Simulation summary

formula; space group; functional; volume [Å³ per atom]; lab value
η-AuSn4; #68; GGA-PBEsol; 25; AuSn4 (Aea2): volume = 24.84 Å³/atom (diffraction)
AlScO3; #12; MACE-MPA-0 (machine-learned potential); 12; AlScO3 (Pnma): volume = 9.30 Å³/atom (283 K, diffraction)
Ni3In2Bi2; #12; GGA-PBEsol; 19; -
La2AlRu3; #166; PET-OMat-S (machine-learned potential); 19; -
KSrCl3; P4/mbm; PET-MAD-S 1.6 (machine-learned potential); 33; -
AgP2; #14; SevenNet-l3i5 (machine-learned potential); 19; volume = 18.76 Å³/atom (diffraction)
Ba2SrZr3O9; P-3m1; GGA-PBE; 15; -
Mg2Cd2Se3S; Cm; GGA-PBEsol; 26; -
cubic CoGe; -; PET-OMat-S (machine-learned potential); 12; -
CsRbSnBrCl5; #44; GGA-PBE; 34; -
Be3La2As4; #187; GGA-PBE; 24; -
InGaS3; #161; GGA-PBEsol; 20; -
roquesite (CuInS2); -; GGA-PBE; 22; volume = 21.04 Å³/atom (diffraction)
alpha-cristobalite SiO2; P43212; non-SCC DFTB (tight binding); 14; volume = 14.27 Å³/atom (296 K, diffraction)
SnPbSi2Ge4; #6; DFT-LDA; 25; -
CoNiAl2; P4/mmm; SevenNet-l3i5 (machine-learned potential); 12; -